Fe3Co5Pd2 in P3m1 / TPSS (remark: doubtful: it includes the strain energy of another functional's geometry) / formation enthalpy 0.13 eV atom⁻¹
rhombohedral CdGeCl6 in R-3, rhombohedral, same cell size and shape as CdSnCl6 / DFT-r2SCAN / VRH shear modulus G 12.72 GPa / Hill-averaged Young's modulus 30.95 GPa / elastic stiffness constant C11 30.42 GPa / elastic stiffness constant C12 5.35 GPa / elastic stiffness constant C13 12.65 GPa
tetragonal MnGa2Se4 in I-4, tetragonal, 90° spiral spin structure / DFT-PBEsol / net magnetization 0.00 μB per atom
TaNbTe in P4mm / rVV10 / calculated VBM–CBM gap 0.00 eV
chalcopyrite CuBSe2 in I-42d, tetragonal, under biaxial strain of -0.5% in the (100) plane / DFT-r2SCAN / calculated smallest valence-to-conduction band gap at the same k-point 1.686 eV
rhombohedral NaInSe2 in R-3m, rhombohedral, same cell size and shape as NaInS2 / DFT-PBEsol / average nearest-neighbor distance 2.719 Å / mean distance between the selenium site and the 6 closest atoms 2.752 Å
monoclinic RbRuS2 in C2/c, monoclinic, pressure: 1.5 GPa / PET-OMat-S (machine-learned potential) / volume 25.8 Å^3/atom
Hf5N4 in I4/m, -2.4% biaxial strain in the (110) plane / mBEEF (remark: doubtful: the k-mesh, or the interpolation on it, may be too coarse) / DOS within ~0.2 eV of E_F 0.437 states/eV per atom
tetragonal Mg2ZrNi4Ge in P4/mmm, tetragonal / SOGGA / formation enthalpy -0.26 eV atom⁻¹
monoclinic Pd4PtSe in C2/m, monoclinic / TM / calculated VBM–CBM gap 0.00 eV
monoclinic Sc5Ga3N8 in P2/m, monoclinic / DFT-HSE06 / formation enthalpy -1.32 eV atom⁻¹
tetragonal Mn3Co3Pt2Ni2 in P4mm, tetragonal / DFT-r2SCAN / DOS within ~0.2 eV of E_F 0.817 states/eV per atom / spin polarization P close to the Fermi level 11.39 % / largest single-site spin moment (m_max) 3.352 Bohr magnetons
PdCoSn in P4/nmm / DFT-r2SCAN (remark: doubtful: this method may have relaxed the cell to another structure than the given one) / DOS within ~0.2 eV of E_F 0.612 states/eV per atom / spin polarization P close to the Fermi level -32.28 % / largest single-site spin moment (m_max) 1.971 Bohr magnetons
hexagonal RbGeBi in P6_3mc, hexagonal / DFT-r2SCAN / volume 36.3 Å^3/atom
rhombohedral CsCuF6 in R-3, rhombohedral, (10-10) biaxial strain, ε_∥ = +1.5%, ε_⊥ = 0 / AM05 / conduction-band effective mass 3.84 mₑ
orthorhombic MnFeCo20Ni2 in Amm2, orthorhombic / BEEF-vdW / calculated VBM–CBM gap 0.00 eV
orthorhombic Bi2GeO5 in Cmc2_1, orthorhombic, uniaxial strain ∥ [010]: -3.6% / PBE0-1/3 / calculated smallest valence-to-conduction band gap at the same k-point 5.360 eV; vs expt.: Bi2GeO5 (orthorhombic, Cmc21): optical gap 3.35 eV (powder, nanostructure, from absorption edge near 370 nm, nanosheet microflowers, UV-vis diffuse reflectance)
Fe2GaC in P63/mmc / SCAN (remark: not the ground state) / net magnetization 0.77 μB per atom
tetragonal Mg3S2Se in P-4m2, tetragonal / DFT-HSE06 / formation enthalpy -1.50 eV atom⁻¹
Zr4As3O in Cmmm / SevenNet-l3i5 (machine-learned potential) (remark: without LO-TO splitting) / highest optical phonon frequency at Γ 400 cm⁻¹
cubic Al3InN4 in Pm-3m, cubic / DFT-HSE06 / calculated smallest valence-to-conduction band gap at the same k-point 4.538 eV / median optical transition energy E_med 9.342 eV
rhombohedral Ni2PdIn4 in R-3m, rhombohedral / SevenNet-0 (machine-learned potential) / K_0 93 GPa
monoclinic Mn4P3 in C2/m, monoclinic / PBEsol+DMFT / largest paramagnetic-state d-shell local moment at long times 1.660 Bohr magnetons / highest instantaneous on-site magnetic moment of the d electrons 2.427 Bohr magnetons
InAl2B2BiSb4 in Imm2 / vdW-DF-C09 / DOS within ~0.2 eV of E_F 0.084 states/eV per atom
MgLa2CoAu in P4/mmm / DFT-r2SCAN / DOS within ~0.2 eV of E_F 0.575 states/eV per atom
orthorhombic Fe2Pd6Au in Fmmm, orthorhombic, spins antiparallel between neighbouring (100) planes / DFT-r2SCAN (remark: doubtful: it includes the strain energy of another functional's geometry) / energy difference E − E(FM start) 76.68 meV per Fe atom
Ag2CuSnTe4 in Ama2 / PET-OMat-S (machine-learned potential) / volume 31.7 Å^3/atom
Ta3Pd in Cmmm, at 8 GPa / HSE12s / polycrystalline transverse sound velocity 1.861 km s⁻¹ / θ_D from elastic constants 246.1 K
cubic HfPo in F-43m, cubic / DFT-HSE06 / DOS within ~0.2 eV of E_F 1.643 states/eV per atom
GaAlAsBi in Pmn21 / GAM (remark: doubtful: it includes the strain energy of another functional's geometry) / formation enthalpy 0.25 eV atom⁻¹
hexagonal VSi2, uniaxial strain ∥ [0001]: +1% / DFT-r2SCAN / volume 12.6 Å^3/atom; vs expt.: unstrained VSi2 (P6422): volume 12.82 Å³/atom (diffraction)
tetragonal CrPt4Ni3 in I4/mmm, tetragonal / DFT-PBEsol / unit cell dimension a 3.787 Å / unit-cell edge length c 14.47 Å / density ρ 16.14 g/cm3 / average nearest-neighbor distance 2.608 Å / shortest Ni–neighbor distance in the first coordination shell 2.607 Å / longest Ni bond length in the first coordination shell 2.678 Å